Simulation summary

Formula & Space group & Theory & Remark & Volume per atom [Å³/atom] & experimental value \\
\hline
tungsten nitride WN & P6$_3$mc & MACE-MPA-0 (machine-learned potential) & - & 12.0 & WN (P-6m2): volume = 10.23 Å³/atom (diffraction) \\
rocksalt ThN & Fm$\bar{3}$m & DFT (PBEsol) & - & 16.8 & volume = 17.07 Å³/atom (diffraction) \\
strontium manganese oxide SrMnO$_3$ & P6$_3$/mmc & MACE-MPA-0+D3(BJ) (machine-learned potential) & not the ground state & 12.5 & - \\
Ba3SrZr2O8 & Amm2 & rigid-ion Morse (force field) & - & 16.8 & - \\
MoReS$_2$Te$_2$ & Imm2 & PET-MAD-S 1.6 (machine-learned potential) & - & 21.9 & - \\
erbium vanadium oxide ErVO$_4$ & I4$_1$/amd & PET-OMat-S (machine-learned potential) & - & 13.5 & volume = 13.17 Å³/atom (diffraction) \\
cadmium nickel oxide CdNi$_2$O$_4$ & Fd$\bar{3}$m & DFT (PBEsol) & - & 10.7 & - \\
silver gallium telluride AgGaTe$_2$ & I$\bar{4}$2d & DFT (PBEsol) & - & 29.8 & volume = 29.51 Å³/atom (diffraction) \\
pyrite-type PdSe$_2$ & - & DFT (PBE) & - & 20.5 & PdSe2 (Pbca): volume = 21.20 Å³/atom (diffraction) \\
Nb-Ni-Al compound NbNi$_2$Al & Fm$\bar{3}$m & DFT (PBEsol) & - & 13.0 & - \\
HfZr3V2Re6 & P3m1 & SevenNet-l3i5 (machine-learned potential) & - & 17.4 & - \\
Ag4Pb2SiGeS8 & C2 & DFT (PBEsol) & - & 23.2 & - \\